DFT results

According to DFT-PBE, scheelite-type YVO4 in I41/a has a relative permittivity ε_r (electronic contribution, averaged over directions) of 4.967, a long-wavelength index of refraction (isotropic average) of 2.229 and a refractive index difference n_e − n_o of -0.109. When YVO4 (I41/amd) is measured, the size of the birefringence is 0.2268 (single crystal, at 589 nm, positive uniaxial). When YVO4 (zircon type, I41/amd) is measured, the refractive index is 1.98 (at 589 nm, synthetic).
At the PBE+D3(BJ) level, a sheet of tetragonal tin monoxide (N = 2 layers) shows a calculated energy band gap of 1.00 eV. Experimentally, SnO (P4/nmm) has an optical gap of 4.2 eV (nanostructure, 1 layer, electron energy-loss onset).
According to PBE+D3, oxygen incorporated on the nitrogen sublattice (ON) (next to 1 Ge and 3 Si) in GeSi2N4 in Imma (1-in-16 replacement) (remark: doubtful: it includes the strain energy of another functional's geometry) has a substitutional energy of -0.72 eV.
According to DFT (LDA), a (100)-oriented surface of Mg3H2Cl4 in I4/mmm (slab thickness = 14.6 Å) has an ionization potential of 7.49 eV.
According to DFT-r2SCAN, the (001) surface of tetragonal WSi2 in I4/mmm (15.6 Å film) has an average DOS within approximately ±0.2 eV of the Fermi level of 0.256 states/eV per atom.
According to DFT-r2SCAN, Ta4NbWC2N4 in Imm2 has an average DOS within approximately ±0.4 eV of the Fermi level of 0.142 states/eV per atom.
According to DFT-PBEsol, a (100)-oriented surface of Mo2CoS4 in C2/m (slab thickness = 5.5 Å) has a γ_surf of 2.75 J m⁻².
According to PBE0@PBE, a sheet of ordered In0.5Ga0.5S0.5Se0.5 in R3m (N = 3 layers) (remark: doubtful) has an ionization potential of 6.43 eV.